Calculated properties

Compound, Symmetry, System, Method, Remark, Result, lab value
Sn3SSe5, "Cm, #8", -, rev-vdW-DF2, doubtful: it includes the strain energy of another functional's geometry, formation energy -0.38 eV/atom, -
B1 SrS, -, "Sc_Sr, 1 in 16", r²SCAN, "doubtful: the moment doesn't fit the electron count, so bands are partly filled on this k-mesh", calculated widest gap near the Fermi level 2.665 eV; calculated gap between filled and empty levels 0.000 eV, "undoped SrS (face-centred cubic, Fm-3m): band gap 4.3 eV"
In4AlGa3P8, P3m1, -, RPBE, doubtful: it includes the strain energy of another functional's geometry, energy of mixing from InGaP2 and InAlP2 in the P3m1 structure -0.426 meV/atom, -
L10 ZnPt, -, -, PBE, -, formation energy -0.55 eV/atom, -
D023 ZrAl3, I4/mmm, "W substituting for Zr, 12.5% W", r²SCAN, -, lattice constant a 3.972 Å; lattice constant c 17.12 Å; mean distance from the doped site to its 12 nearest neighbours 2.843 Å; change in volume per atom -2.017 %, -
Al3N2As, Imm2, -, PBEsol, -, density of states within about 0.2 eV of the Fermi level 0.149 states/eV per atom, -
beta-V2Mn2O7, -, "(110) facet, 15.3 Å film", PBE+U, -, largest spin moment on one atom 4.627 μB, -
Cs4SnTe3S, R3m, -, PBE, doubtful: it includes the strain energy of another functional's geometry, energy of mixing from Cs4SnS4 and Cs4SnTe4 in the P-43m structure 12.07 meV/atom, -
LaLuTe6, "Amm2, #38", -, PBE+D3(BJ), doubtful, density of states within about 0.2 eV of the Fermi level 0.251 states/eV per atom, -
VCrO4-III, -, "Hf_V, 16.7% Hf", r²SCAN, -, net spin moment of the cell 17 μB; largest spin moment on one atom 2.778 μB, -
ZrTi2SnS8, P2, "sheet, 2 layers", LDA, "doubtful: the cells may differ in a second way, such as a distortion that only some of them made, so their differences needn't come from the stated change", electron affinity 6.18 eV, -
SnGe2CSi8, "C2, #5", -, PBE, doubtful: it includes the strain energy of another functional's geometry, energy of mixing from SnGeSi4 and GeCSi4 in the C2221 structure 88.90 meV/atom, -
diamond cubic Si, "Fd-3m, #227", -, r²SCAN, -, longitudinal speed of sound in a polycrystal 9.054 km/s; transverse speed of sound in a polycrystal 5.471 km/s; elastic Debye temperature 662.0 K, "longitudinal speed of sound 9.05 km/s, transverse speed of sound 5.35 km/s (298 K, isotropic average from elastic moduli), Debye temperature 645 K (compiled low-temperature limit)"
AlGaNP, "P3m1, #156", "C_N, 1 in 9", PBE, doubtful, substitution energy 1.49 eV, -
AlIn2P3, "P-3m1, #164", "(10-10) facet, 9.9 Å film", PBE, -, surface energy 0.49 J/m2, -
CsKSiF6, F-43m, "(110) surface, 12.1 Å film", PBEsol, -, mean distance to the nearest neighbour 1.958 Å; distance between the film's outermost nuclei 11.39 Å; shortest distance between two atoms 1.691 Å, -
ordered In0.5Al0.5Sb, "R3m, #160", "Si_Al, 25% Si", PBE, -, lattice constant a 4.565 Å; lattice constant c 22.19 Å; mean distance from the doped site to its 4 nearest neighbours 2.735 Å; change in volume per atom 0.461 %, -
LiCu3, I4/mmm, "neutral Li vacancy, 32-atom cell", r²SCAN, -, mean outward shift of the defect site's first shell of neighbours -0.045 Å; largest shift of a host atom 0.046 Å, -
Ge2SiC, "R3m, #160", "(11-20) facet, 7.1 Å film", LDA, -, work function 4.65 eV, -
Hf2CN, R-3m, "Ti substituting for Hf, 12.5% Ti", LDA, -, density of states within about 0.4 eV of the Fermi level 0.249 states/eV per atom, -
Sn2GeSi3N8, Pm, "neutral N vacancy (site 1 of 8), 28-atom cell, from the pure elements", PBEsol, -, formation energy 3.14 eV, -
B6As, R-3m, "Si substituting for B (next to 6 B), 1 in 24", PBE, -, lattice constant a 6.203 Å; lattice constant c 12.17 Å; mean distance from the doped site to its 6 nearest neighbours 2.052 Å; change in volume per atom 3.953 %, -
cubic TaKO3, -, "v_Ta^{×}, 35-atom cell", PBEsol, -, mean outward shift of the defect site's first shell of neighbours 0.126 Å; largest shift of a host atom 0.179 Å, -
thortveitite-type V2Zn2O7, -, "(110) facet, 5.0 Å film", r²SCAN, -, ionization potential 8.01 eV, -
PtSn2S4Se2, -, "Sb_Se in a sheet, 1 in 6", HSE06, doubtful, ionization potential 6.03 eV, -
SnZnCu2Se4, "I-42m, #121", "Pb_Cu, 1 in 8", PBEsol, -, lattice constant a 5.757 Å; lattice constant c 11.51 Å; mean distance from the doped site to its 4 nearest neighbours 2.857 Å; change in volume per atom 4.882 %, -
cubic ZnS, -, "(110) facet, 9.6 Å film", MACE-MPA-0+D3(BJ) (machine-learned potential), -, surface energy 0.71 J/m2, -
anti-CdCl2-type Cs2O, -, "(11-20) facet, 10.3 Å film", PBEsol, -, calculated smallest direct gap 0.898 eV, "bulk Cs2O (R-3m): smallest direct gap 2.2 eV (powder, 4.2 K, optical absorption)"
VMoS2Te2, "P3m1, #156", "Va_V^{×}, 24-atom cell", HSE06, -, net spin moment of the cell 1.203 μB; largest spin moment on one atom 0.837 μB, -
CuSi2N3, Cmc21, "(110) surface, 4.7 Å film", PBEsol, -, electron affinity 2.82 eV, -
Nb2ZrBa3O9, "P-3m1, #164", "Bi_Nb, 16.7% Bi", r²SCAN, -, density of states within about 0.4 eV of the Fermi level 0.189 states/eV per atom, -
CdPbTe2, "R-3m, #166", -, PBEsol, doubtful, density of states within about 0.2 eV of the Fermi level 0.124 states/eV per atom, -